Within r2SCAN+rVV10, trigonal GaCrMoTe₄ (P3) (remark: the magnetic order is undecided) is found to have a maximum magnetic moment on an individual atom of 3.88 μB, a spontaneous magnetization of 0.25 T, an absolute value of the spin polarization at EF of 83 % and an energy gain of the FM state over the most stable alternative spin configuration of 0.0 meV per magnetic atom.
Within r2SCAN, breathing pyrochlore CuInCr₄S₈ is found to have a maximum magnetic moment on an individual atom of 2.70 μB, a spontaneous magnetization of 0.00 T and an energy gain of the FM state over the most stable alternative spin configuration of -3 meV per magnetic atom. In experiments on it, the ordered moment is 2.54 μB (A-site ordered spinel (breathing pyrochlore), for Cr, 2 K, powder neutron diffraction).
Within r2SCAN, orthorhombic TiFe₂B₄ (Immm) is found to have a formation energy of -0.58 eV/atom.
Mn22GaB6 (Fm-3m) (double counting: fixed, bands: r2scan, kelvin: 600) was studied in r2SCAN+DMFT at 600 K with a fixed double counting, paramagnetic, where its DMFT gap in the paramagnetic phase equals 0.0 eV and its instantaneous local moment (DFT+DMFT) equals 2.52 μB.